With r2SCAN meta-GGA, we obtain for tetragonal Nb2IrPt5 (I4/mmm) a density of 18.09 g/cm³, a mean distance to the nearest neighbour of 2.784 Å, a lattice constant a of 5.567 Å, a lattice constant c of 8.017 Å, a mean distance from Ir to its 12 nearest neighbours of 2.801 Å and a mean distance from Pt to its 12 nearest neighbours of 2.801 Å.
With DSH, we obtain for YScIn2N4 (R-3m) a calculated band gap of 3.15 eV.
Calculations on monoclinic SnGe (C2/m) with PET-OMat-S (machine-learned potential) (remark: metallic, and in good metals electrons carry most of the heat; the lattice part leaves out scattering by electrons, so may be too high) yield a mean lattice thermal conductivity at 300 K of 15.78 W/(m K) and a mean lattice thermal conductivity at 300 K with a single isotope of each element of 16.69 W/(m K).
With r2SCAN meta-GGA, we obtain for PdNi (Pm-3m) a net magnetic moment of 0.57 μB/atom.
Calculations on TaNb2W3 (P4/mmm) with r2SCAN meta-GGA yield a lattice constant a of 3.224 Å, a lattice constant c of 9.704 Å, a density of 15.12 g/cm³, a mean distance to the nearest neighbour of 2.794 Å and a mean distance from Ta to its 8 nearest neighbours of 2.796 Å.
Calculations on rhombohedral Zn3Al2S5Se (R3) ((0001)-plane biaxial strain: -0.5%) with DFT (PBEsol) yield a static dielectric constant of 8.7.
Calculations on tetragonal Tl2HgSiSe4 (I-42m) with TPSS yield a calculated smallest direct gap of 1.007 eV.
As measured, BaTiO3 (Pm-3m) has a volume of 13.61 Å³/atom (diffraction). Calculations on cubic BaTiO3 (Pm-3m) with PET-OMAD-S+D3(BJ) (machine-learned potential) yield a volume of 12.3 Å³/atom.
Calculations on rhombohedral HgZn2In2O6 (R3m) with MACE-MPA-0 (machine-learned potential) (remark: without LO-TO splitting) yield a highest zone-center phonon frequency of 619 cm-1.
Calculations on orthorhombic LaYPtCu (Amm2) with PET-MAD-S 1.6 (machine-learned potential) yield a lowest optical phonon at the zone centre (negative if imaginary) of 67.41 cm⁻¹.
With DFT-LDA, we obtain for tetragonal Rh2PtGa (P4/mmm) (fixed Rh2PtSn cell) a density of states within about 0.2 eV of the Fermi level of 1.016 states/eV per atom and a mean Fermi velocity of 3.421 10⁵ m/s.
Calculations on RbCrSe2 (I-4m2) with PBEsol+SOC yield a calculated band gap of 0.00 eV.